LiZrCoSi (P4̄3m, cubic) | MACE-MPA-0 (machine-learned potential) | atomic volume: 13 Å³ per atom
VFeCoRh (Pmmm, orthorhombic) | r2SCAN meta-GGA (remark: doubtful) | atomic volume: 12 Å³ per atom
BeCu₂ZrS₄ (P1, triclinic) | r2SCAN meta-GGA | atomic volume: 18 Å³ per atom
Fe₄PtNi (Cmmm, orthorhombic), (001) plane strained biaxially by +1.6% | DFT (PBEsol) | atomic volume: 12 Å³ per atom
Ni3Pt4Cu (P4/mmm), at 5 GPa | CHGNet 0.3.0 (machine-learned potential) | atomic volume: 13 Å³ per atom
BaCu₃O₄ (Cmmm, orthorhombic) | DFT (PBEsol) | atomic volume: 15 Å³ per atom; vs measured: volume = 14.97 Å³/atom (diffraction)
SrMoO₃ (Imma, orthorhombic), [001] axis strained uniaxially by +1.5% | HSE06 hybrid DFT (remark: doubtful) | atomic volume: 12 Å³ per atom
bcc Ti | PET-OMat-S (machine-learned potential) | atomic volume: 17 Å³ per atom; vs measured: volume = 17.68 Å³/atom (298 K, diffraction)
SrMoS₄ (I4₁/amd, tetragonal), (001) plane strained biaxially by +1.5% | PET-OMat-S+D3(BJ) (machine-learned potential) | atomic volume: 29 Å³ per atom
Cd₂SiGeO₆ (R3, rhombohedral) | MACE-MPA-0+D3(BJ) (machine-learned potential) | atomic volume: 11 Å³ per atom
WAlSe₄ (C2/m, monoclinic) | DFT-LDA | atomic volume: 20 Å³ per atom
B₂NAs (Cm, monoclinic) | PET-OMat-S (machine-learned potential) | atomic volume: 10 Å³ per atom